First-principles data

crystal  space group  system  functional  remark  result  experimental value
CaZnAsI  R-3m  -  r2SCAN+D3(BJ)  -  mean electron effective mass 0.15 m_e  -
hafnium zirconium nitride Hf₄ZrN₄  No. 87  -  DFT (PBEsol)  without LO-TO splitting  highest zone-center phonon frequency 554 cm-1  -
strontium manganese fluoride SrMnF₆  No. 149  -  MACE-MPA-0 (machine-learned potential)  -  shear modulus (Hill average) 12.26 GPa; Young's modulus (Hill average) 32.92 GPa; elastic constant C11 43.91 GPa; elastic constant C12 23.72 GPa; elastic constant C13 28.41 GPa; elastic constant C33 80.13 GPa  -
intermetallic CuPb₅  No. 123  -  HSE06 hybrid DFT  -  density of states within about 0.2 eV of the Fermi level 0.427 states/eV per atom  -
D019 WCo₃  -  biaxially strained by +2.4% in the (0001) plane  DFT (PBEsol)  -  net magnetic moment 0.2 μB/atom  -
vanadium indium aluminum carbide V₄InAlC₂  No. 187  -  DFT (PBEsol)  -  volume 12 Å³/atom  -
RbHgBr3  Pm-3m  -  r2SCAN meta-GGA  -  density of states within about 0.2 eV of the Fermi level 0.150 states/eV per atom  -
NbS  P4/nmm  -  HSE06 hybrid DFT  doubtful  mean Fermi velocity 6.732 10⁵ m/s  -
CeSF (cerium fluorosulfide)  No. 129  biaxially strained by +0.75% in the (001) plane  DFT (PBEsol)  -  volume 17 Å³/atom  unstrained CeSF (P4/nmm): volume = 18.58 Å³/atom (diffraction)
platinum nickel silicide PtNi₃Si₂  No. 187  -  TM  -  density of states within about 0.2 eV of the Fermi level 0.553 states/eV per atom  -
intermetallic Co₇Sn₃  No. 12  -  MACE-MPA-0 (machine-learned potential)  -  formation energy 0.1 eV/atom  -
La₄BiAs₂Te  No. 10  -  r2SCAN meta-GGA  -  bulk modulus 62 GPa  -
intermetallic Sc₄IrCu₂Zn  No. 166  -  BEEF-vdW  -  calculated band gap 0.0 eV  -
intermetallic MnAu₃  No. 221  -  LDA+SOC  not the ground state  density of states within about 0.2 eV of the Fermi level 0.737 states/eV per atom; largest spin moment on one atom 3.948 μB; largest orbital moment on one atom, in size 0.026 μB  -
TaSn₄S₇Se₃  No. 156  -  vdW-DF  -  density of states within about 0.4 eV of the Fermi level 0.178 states/eV per atom  -
lead titanium oxide Pb₂Ti₂O₅  No. 47  -  DFT (PBEsol)  -  volume 13 Å³/atom  -
C15 TaCo₂  No. 227  -  PBEsol+DMFT  -  largest lasting moment of a d shell in the paramagnet 0.272 μB; largest instantaneous moment of a d shell 1.499 μB; mass enhancement of the quasiparticles 1.411  -
intermetallic V₄Al₃  No. 139  -  RPA@r2SCAN  -  formation energy -0.2 eV/atom  -
intermetallic Cu₄In₂Sn  No. 166  at 12 gigapascals  PET-OMAD-S (machine-learned potential)  -  volume 15 Å³/atom  -
GeP₂ (germanium diphosphide)  No. 205  -  PBEsol+SOC  -  density of states within about 0.4 eV of the Fermi level 0.260 states/eV per atom  -
strontium indium carbide Sr₄In₂C  No. 141  -  MACE-MPA-0 (machine-learned potential)  without LO-TO splitting  highest zone-center phonon frequency 324 cm-1  -
YbAu3B2  P6/mmm  on the lattice of YbRh3B2  DFT (PBEsol)  doubtful: two programs disagree under PBEsol  density of states within about 0.2 eV of the Fermi level 0.375 states/eV per atom  -
SiH₃F (silyl fluoride)  No. 14  -  HSE06+D3  -  calculated smallest direct gap 7.640 eV  -
PtSeS  Pm  Pm order with 46% unlike pairs  TM  -  calculated band gap 0.6 eV  -